SnTl2As2S6 (P-3, No. 147) by HSE06 -> calculated minimum direct energy gap 1.80 eV [experimental value: band gap 1.68 eV (powder, diffuse reflectance)]
LiFe4Ni15 (P4/mmm) by r²SCAN -> magnetic moment per atom 1.12 Bohr magnetons per atom
Ga3CuP2Se2 (P-4m2, No. 115) by r²SCAN -> density 4.87 g/cm3, energy relative to competing phases 8 meV/atom, cohesion energy 3.57 eV/atom
τ-Co23B6 by r²SCAN -> formation enthalpy -0.09 eV/atom
AlZnON (Pmn21, No. 31), (010) surface by r²SCAN -> surface formation energy 1.75 J m⁻²
CsCl-type PdMg by r²SCAN -> magnetic moment per atom 0.00 Bohr magnetons per atom
rocksalt CaO by derived from diffusion Monte Carlo on cohesion (with LDA's fixed nodes) and from the RPA on formation and cohesion (on r²SCAN's orbitals) -> RPA underestimation of the cohesive energy 0.29 eV/atom
Sn2Bi2Te2S3 (P-3m1, No. 164) by HSE06 -> calculated Eg 0.41 eV